Simulation summary

ScNiGa4 (P21/m), cadmium incorporated on the gallium sublattice (Cd(Ga)) (2-fold site), 1/16 substitution by r2SCAN -> lattice parameter a 3.984 Å, cell parameter along the b axis 6.509 Å, lattice parameter c 7.655 Å, mean distance between the dopant and the closest atom 2.526 Å, volume change per atom 1.362 %
LuAuAl (P31m), Zn substituting for Al, 1 in 9 by r2SCAN -> lattice parameter a 7.166 Å, lattice parameter c 4.007 Å, ⟨d⟩ from the doped site to its 12 NNs 3.026 Å, volume change per atom -0.077 %
Fe3Co (C2/m), nickel incorporated on the iron sublattice (Ni(Fe)) (site 2 of 3), 1/24 substitution by PBEsol -> lattice parameter a 5.614 Å, cell parameter along the b axis 11.18 Å, lattice parameter c 2.800 Å, ⟨d⟩ from the doped site to its 8 NNs 2.440 Å, volume change per atom -0.077 %
α-GeS by r2SCAN+rVV10 -> lattice parameter a 10.60 Å, cell parameter along the b axis 3.607 Å, lattice parameter c 4.426 Å [experimental value: a = 10.494, b = 3.642, c = 4.305 Å (orthorhombic layered, single crystal, 300 K, single-crystal XRD, on the paper's own axes)]
W2Mo5C7 (P-6m2), Ta substituting for Mo (site 1 of 3), 20% Ta by r2SCAN -> lattice parameter a 2.928 Å, lattice parameter c 19.83 Å, ⟨d⟩ from the doped site to its 6 NNs 2.262 Å, volume change per atom 1.475 %
V2MoRu (P4/mmm) by r2SCAN -> lattice parameter a 4.275 Å, lattice parameter c 3.013 Å
Sc2AsSb (P63/mmc) by r2SCAN -> lattice parameter a 3.996 Å, lattice parameter c 13.31 Å
Sr2TiRuO6 (Fm-3m), Al substituting for Ru, 1 in 4 by r2SCAN -> lattice parameter a 7.797 Å, ⟨d⟩ from the doped site to its 6 NNs 1.942 Å, volume change per atom -1.312 %
LaRh2Zn3 (P6/mmm), Fe substituting for Rh, 1 in 12 by PBEsol -> lattice parameter a 5.333 Å, lattice parameter c 4.133 Å, ⟨d⟩ from the doped site to its 6 NNs 2.576 Å, volume change per atom -0.274 %
ordered Ta1.5Nb0.5O5 (Cm) by r2SCAN -> lattice parameter a 7.687 Å, cell parameter along the b axis 7.725 Å, lattice parameter c 6.810 Å, β angle of the conventional unit cell 106.4 °
Hf3Pd4Bi2Sb2 (Fmm2), scandium incorporated on the hafnium sublattice (Sc(Hf)) (site 2 of 2), 1/9 substitution by r2SCAN -> lattice parameter a 8.997 Å, cell parameter along the b axis 8.960 Å, lattice parameter c 12.77 Å, ⟨d⟩ from the doped site to its 4 NNs 2.733 Å, volume change per atom 0.152 %
Cr2Co3Ni3 (Pmmm), silver incorporated on the nickel sublattice (Ag(Ni)) (next to 6 Co, 4 Cr and 2 Ni), 1/12 substitution by r2SCAN (remark: doubtful: the cell may not be fully relaxed) -> lattice parameter a 3.577 Å, cell parameter along the b axis 3.496 Å, lattice parameter c 7.281 Å, ⟨d⟩ from the doped site to its 12 NNs 2.612 Å, volume change per atom 3.588 %